MgZnSe2 [Cm], -1.6% biaxial strain in the (100) plane by PBEsol -> volume per atom 23.9 Å3/atom
ThCr2Si2-type BaCo₂As₂ [I4/mmm] by PBE -> density of states within about 0.2 eV of the Fermi energy 0.764 states/eV per atom, near-EF spin polarization 30.72 %, largest local magnetic moment (spin contribution) 0.487 Bohr magnetons
cubic Li₃BIn [Pm3̄m] by MACE-MPA-0 (machine-learned potential) (remark: without LO-TO splitting) -> highest phonon wavenumber at q = 0 (without LO–TO splitting) 646 cm-1
rhombohedral Ca₃Pt₃CdPb [R3̄m] by PBE -> density of states within about 0.2 eV of the Fermi energy 0.455 states/eV per atom
trigonal GaAlNP [P3m1], -3% equibiaxial strain in (0001) by PET-OMat-S+D3(BJ) (machine-learned potential) (remark: without LO-TO splitting) -> highest phonon wavenumber at q = 0 (without LO–TO splitting) 682 cm-1
α-Sn, +3% strain along the [111] axis, no transverse cell relaxation by PBE -> theoretical energy gap 0.00 eV; vs measured: unstrained Sn (Fd-3m): band gap = 0 eV (at an unstated temperature)
rhombohedral Cd₂GaIn₃O₈ [R3̄m] by MACE-MPA-0 (machine-learned potential) -> B0 131 GPa
tetragonal Cr₃SnP [P4̄2₁m] by LDA (remark: doubtful: it includes the strain energy of another functional's geometry) -> heat of formation 0.16 eV/atom
C15 TaCo2 [Fd-3m], +1.2% uniaxial strain along [001] by PBE -> net spin moment 0.23 μB/atom
diaspore (HAlO₂) by PBE -> volumetric mass density 3.281 g/cm^3, average nearest-neighbour interatomic distance 1.388 Å, lattice parameter a 9.517 Å, b lattice parameter 2.873 Å, cell parameter along the c axis 4.440 Å, average distance from the Al site to its 6 nearest neighbors 1.935 Å; vs measured: density = 3.38 g/cm³ (diaspore, X-ray density), a = 9.425, b = 2.845, c = 4.401 Å (diffraction, on the paper's own axes)
monoclinic InGaAlSb₃ [Cm] by PBE -> volumetric mass density 4.973 g/cm^3, average nearest-neighbour interatomic distance 2.719 Å, lattice parameter a 14.90 Å, b lattice parameter 4.493 Å, cell parameter along the c axis 6.362 Å, conventional unit cell angle β 115.3 degrees
rhombohedral Sc₂Pt₈GaSb [R3m], external pressure of 3 GPa by PBEsol -> density of states within about 0.4 eV of the Fermi energy 0.457 states/eV per atom
Ba2ScNbO6 [P4/mmm], +2% uniaxial strain along [110] by r2SCAN (remark: doubtful) -> hole conductivity effective mass (directional harmonic mean) 1.666 mₑ
orthorhombic ordered GaP₀.₂₅As₀.₇₅ [Amm2], -1.5% equibiaxial strain in (001) by PBEsol -> conduction-band effective mass 0.05 mₑ; vs measured: GaP0.25As0.75 (alloy, F-43m): electron mass = 0.15 m_e (5.7e+18 carriers per cm³, 300 K, n-type, reflectivity and Faraday rotation)
thortveitite-type Y₂Si₂O₇, +1% uniaxial deformation along [010] by MACE-MPA-0 (machine-learned potential) -> E_strain 0.420 meV/atom, uniaxial stress (tension positive) 1.018 GPa
tetragonal ordered Ga₀.₅Al₀.₅N [P4̄m2] by PBEsol -> polycrystalline shear modulus in the Voigt-Reuss-Hill approximation 112.2 GPa, Young's modulus (Voigt–Reuss–Hill average) 282.4 GPa, elastic stiffness coefficient c11 382.2 GPa, elastic stiffness coefficient c12 51.71 GPa, elastic stiffness coefficient c13 153.7 GPa
rhombohedral In₄NPSb₂ [R3m] by PBE -> density of states within about 0.2 eV of the Fermi energy 0.191 states/eV per atom
tetragonal CaFe₂Se₄ [I4₁/amd] by MACE-MPA-0 (machine-learned potential) (remark: doubtful: it relaxed to a cell whose proportions differ from the given one's by over 8%) -> lowest q = 0 optical phonon frequency ν_opt (minus sign if imaginary) 60.62 cm-1
rhombohedral SnHgS₂ [R3̄m] by SCAN (remark: doubtful: it includes the strain energy of another functional's geometry) -> heat of formation -0.23 eV/atom
monoclinic RuFe [Cm] by PBE+rVV10L (remark: doubtful: it includes the strain energy of another functional's geometry) -> heat of formation 0.19 eV/atom
rhombohedral HgZnSTe [R3m] by LDA -> density of states within about 0.2 eV of the Fermi energy 0.075 states/eV per atom
monoclinic IrNi₃Si₄ [Pm], -2% equibiaxial strain in (100) by MACE-MPA-0 (machine-learned potential) -> E_strain 7.855 meV/atom, average in-plane stress (tensile positive) -5.038 GPa
orthorhombic MgCuPBr [Pmm2] by PBE -> volumetric mass density 3.410 g/cm^3, average nearest-neighbour interatomic distance 2.392 Å, lattice parameter a 3.569 Å, b lattice parameter 4.306 Å, cell parameter along the c axis 6.296 Å, average distance from the Br site to its 4 nearest neighbors 2.706 Å
monoclinic ordered In₀.₅Ga₀.₅N [Cm], +3% strain along the [100] axis, no transverse cell relaxation by PBE -> E_strain 8.820 meV/atom, uniaxial stress (tension positive) 6.847 GPa
tetragonal NaH₂N [I4̄], external pressure of 2 GPa by optB88-vdW -> conduction-band effective mass 0.45 mₑ
monoclinic Mg₃Cd₃Zn₂S₈ [C2/m], external pressure of 4.5 GPa by PBE -> theoretical energy gap 0.80 eV
orthorhombic Na₄FeGaO₅ [Cmcm] by r2SCAN -> net spin moment 0.00 μB/atom
monoclinic Sn₆SSe₃Te₂ [Cm], cell parameters taken from Ge₆SSe₃Te₂ by HSE03 (remark: doubtful: the step to a band edge, which was taken from another method's bands, may not hold here) -> theoretical energy gap 0.00 eV
Sb2Te3 [R-3m], -3% biaxial strain in the (0001) plane by PBE+D3(BJ) -> lattice parameter a 4.146 Å, cell parameter along the c axis 30.78 Å, volumetric mass density 6.810 g/cm^3, average nearest-neighbour interatomic distance 3.009 Å, d_min(Sb–first shell) 2.980 Å, distance from antimony to the furthest atom in its first coordination sphere 3.128 Å; vs measured: unstrained Sb2Te3 (R-3m): a = 4.27, c = 30.4 Å (single crystal, approximate, hexagonal cell), density = 6.44 g/cm³ (298 K)
Pt by GFN1-xTB (tight binding) -> elastic stiffness coefficient c11 196.8 GPa, elastic stiffness coefficient c12 189.5 GPa, elastic stiffness coefficient c44 -16.36 GPa; vs measured: C11 = 347 GPa (cubic, single crystal, 298 K), C12 = 250.7 GPa (single crystal, 300 K), C44 = 76.5 GPa (fcc)
cubic CuAl [Pm3̄m], cell parameters taken from NiAl by PBEsol (remark: without LO-TO splitting) -> highest phonon wavenumber at q = 0 (without LO–TO splitting) 308 cm-1
rhombohedral CoNiSi₄ [R3̄m] by MS2 -> density of states within about 0.4 eV of the Fermi energy 0.200 states/eV per atom